Simulation summary

Calculations on tetragonal NiGe (I41/amd) with r2SCAN meta-GGA yield an atomic volume of 13 Å³ per atom. As measured, NiGe (Pnma) has a volume of 13.40 Å³/atom (diffraction).